Computed values

| Formula | Space group | Case | Method | Remark | Result | measured |
|---|---|---|---|---|---|---|
| W3NbS8 | Imm2 | biaxially strained by -1% in the (010) plane | DFT-LDA | - | density of states within about 0.4 eV of the Fermi level 0.272 states/eV per atom | - |
| Al4P2AsSb | Pmm2 | +2% uniaxial strain along [010] | GFN1-xTB (tight binding) | without LO-TO splitting | highest zone-center phonon 397 cm-1 | - |
| Pb3BPO3 | P63/mmc | - | r²SCAN+rVV10 | - | lowest optical phonon at the zone centre (negative if imaginary) 22.25 cm⁻¹ | - |
| Al3PdLa | I4mm | - | PET-MAD-S 1.6 (machine-learned potential) | - | elastic constant C44 44.46 GPa; Poisson's ratio (Hill average) 0.295; longitudinal speed of sound in a polycrystal 4.854 km/s; transverse speed of sound in a polycrystal 2.619 km/s; elastic Debye temperature 318.7 K | - |
| ordered W0.25Mo0.75N | Fmm2 | ε_[010] = -1.6%, uniaxial | DFT (PBEsol) | - | longest distance from Mo to its first shell of neighbours 2.193 Å; mean transverse strain 0.367 % | - |
| AlGa2N3 | P63mc | - | DFT (PBE) | - | theoretical band gap 2.54 eV | AlGa2N3 (alloy, P63mc): band gap 4.09 eV (film, photoluminescence peak) |
| orthorhombic tridymite (silicon dioxide) | C2221 | ε_[010] = +1.5%, uniaxial | revPBE | doubtful | hole mass (harmonic mean over directions) 2.671 m_e | - |
| Co2Pd2SiGe | Pm | - | DFT (PBE) | - | formation energy -0.37 eV/atom | - |
| MnAgP | P-62m | - | DFT (PBE) | - | magnetic moment 1.26 μB/atom | - |
| SnZrSr2O6 | I4/m | - | HSE06@PBE | - | theoretical band gap 6.04 eV | - |
| Ca2BiTaO6 | Pmm2 | - | DFT (PBEsol) | - | volume 16.3 Å³/atom | - |
| alpha-Zn3P2 | P42/nmc | +1% biaxial strain in the (001) plane | DFT (PBEsol) | - | volume 18.0 Å³/atom | unstrained Zn3P2 (P42/nmc): volume 18.59 Å³/atom (diffraction) |